At the WC level, LaAuCu₄ [F-43m] shows a density of states within about 0.2 eV of the Fermi energy of 0.458 states/eV per atom.

According to PET-OMAD-S (machine-learned potential), ScRhIn₅ [P4/mmm] has a lowest zone-center optical phonon frequency (negative if imaginary) of 73.60 1/cm.

At the r²SCAN+SOC level, HgZn8 [I4/mmm] shows a mean atomic volume of 15.3 Å3/atom.

According to r2SCAN, Ce₂N₂S [P-3m1] has a mean atomic volume of 17.8 Å3/atom.

Experimentally, unstrained ScVO4 (I41/amd) has an optical gap of 3.49 eV (77 K, lowest band of the luminescence excitation spectrum). At the r²SCANh level, ScVO4 [P2/c] (-2.4% uniaxial strain along [010]) shows a calculated band gap of 3.04 eV.

At the PET-MAD-S 1.6 (machine-learned potential) level, Au₃In [Pm-3m] shows a formation energy of -0.10 eV/atom.

According to PBEsol, W₂SiP [P4mm] has a density of states within about 0.2 eV of the Fermi energy of 0.283 states/eV per atom, an avg. Fermi velocity vF of 6.393 10⁵ m/s, a shear modulus (VRH average) of 174.1 GPa, a polycrystalline Young's modulus (Hill) of 425.4 GPa, an elastic stiffness coefficient c11 of 431.6 GPa and an elastic stiffness coefficient c12 of 180.6 GPa.

At the HSE06+D3(BJ) level, Sb₂Se₂Te [R3m] shows a calculated minimum direct band gap of 0.455 eV.

At the PBEsol level, Ba3W2O9 [R-3m] shows a calculated minimum direct band gap of 2.728 eV.

At the r2SCAN level, PtZn2Cu4 [I4/mmm] shows a formation energy of -0.16 eV/atom.

At the r2SCAN level, CsAgF₂ [R-3m] shows a calculated band gap of 3.26 eV.

According to MS2, SnSi₅ [I-4m2] (remark: doubtful: it includes the strain energy of another functional's geometry) has a formation energy of 0.11 eV/atom.

At the PBEsol+SOC level, Sc₂RuCo₃ [R-3m] shows a net magnetic moment μ of 0.37 μB/atom.

According to PBEsol, ScAsO4 [I41/a] has a lowest zone-center optical phonon frequency (negative if imaginary) of 168.9 1/cm.

According to PET-OMat-S+D3(BJ) (machine-learned potential), In3AlAs4 [R3m] (+2.4% uniaxial strain along [11-20]) (remark: without LO-TO splitting) has a highest optical phonon frequency at Γ of 350 1/cm.

At the r2SCAN level, V₃Li [Cmmm] (remark: doubtful) shows a room-temperature resistivity of 45.4 micro-ohm cm.

Experimentally, NbN (hexagonal epsilon-NbN, P63/mmc) has a Poisson's ratio of 0.272 (ceramic, 300 K, ultrasonic interferometry), a longitudinal speed of sound of 8.77 km/s (ceramic, 300 K, ultrasonic interferometry) and a transverse speed of sound of 4.91 km/s (ceramic, 300 K, ultrasonic interferometry). Experimentally, NbN (phase not stated) has a Debye temperature of 309 K. According to PET-OMAD-S (machine-learned potential), delta′-NbN has an elastic stiffness coefficient c44 of 187.5 GPa, a Poisson's ratio (Voigt–Reuss–Hill average) of 0.256, a polycrystalline P-wave velocity of 7.846 km s⁻¹, a transverse sound velocity vt of the polycrystalline aggregate of 4.495 km s⁻¹ and a θD^el of 680.0 K.

According to r2SCAN, RbLi2F3 [Immm] (on the lattice of KLi2F3) has a calculated band gap of 8.77 eV.

According to PBEsol, Y₃Au₂Zn [P4/mmm] has an elastic stiffness coefficient c33 of 123.1 GPa, an elastic stiffness coefficient c44 of 40.35 GPa, an orientationally averaged unscreened plasma frequency of 4.097 eV, a bare in-plane plasma frequency ωp,ab of 4.211 eV, an ωp ∥ c of 3.859 eV and a (ρλ)_avg over directions of 14.12 10⁻¹⁶ Ω m².

According to WC, Zr4RuPd [P4/mmm] has a density of states within about 0.2 eV of the Fermi energy of 0.800 states/eV per atom.

At the PBEsol level, Ra2Cu4AsP3 [Amm2] shows a density of states within about 0.2 eV of the Fermi energy of 0.522 states/eV per atom.

According to r2SCAN, Ca₂VO₃ [C2/m] has a mean atomic volume of 12.2 Å3/atom.

According to PBEsol, AuAlSe₂ [R-3m] has an elastic stiffness coefficient c13 of 44.06 GPa, an elastic stiffness coefficient c33 of 281.5 GPa, an elastic stiffness coefficient c44 of 7.11 GPa and a Poisson's ratio (Voigt–Reuss–Hill average) of 0.362.

According to PBEsol+DMFT, CuSnF₆ [P-1] (-1.5% axial strain in the [010] direction) has a maximum dynamically screened moment of a d shell in the paramagnetic state of 0.970 μ_B and a largest instantaneous d-electron local moment of 0.987 μ_B.

According to PBEsol, ordered AgAl₀.₅Ga₀.₅S₀.₅Se₁.₅ [P1] (remark: doubtful) has a mean electronic dielectric constant ε∞ of 8.046 and a directionally averaged long-wavelength refractive index of 2.837.

According to LDA, TaWSe2Te2 [P3m1] (remark: doubtful: it includes the strain energy of another functional's geometry) has a formation energy of -0.44 eV/atom.

At the GAM level, MgAl₂Se₄ [I-42m] shows a formation energy of -0.45 eV/atom.

At the r²SCAN+D3(BJ) level, GeSbSe₃ [R-3] (+0.5% axial strain in the [1-100] direction) shows a mean atomic volume of 26.8 Å3/atom.

According to PBEsol+D3(BJ), ordered Mg₀.₇₅Hg₀.₂₅Se [P-43m] has a mean atomic volume of 26.6 Å3/atom.

Experiment gives unstrained CuInSe2 (chalcopyrite, I-42d) a band gap of 1.04 eV (300 K). According to AK13, CuInSe₂ [P-4m2] (biaxially strained by +3% in the (001) plane) has a calculated minimum direct band gap of 0.288 eV.

At the evGW0@r²SCAN level, KB₃S₅ [P1] shows a calculated minimum direct band gap of 4.676 eV.

At the HSE06 level, ordered Si₀.₅Ge₀.₅ [P-6m2] shows an a of 3.918 Å, a cell length c of 12.86 Å, a crystallographic density Dx of 3.913 g/cm³, a mean nearest-neighbour distance of 2.391 Å, a minimum first-shell distance around Ge of 2.399 Å and a maximum first-shell bond length around germanium of 2.476 Å.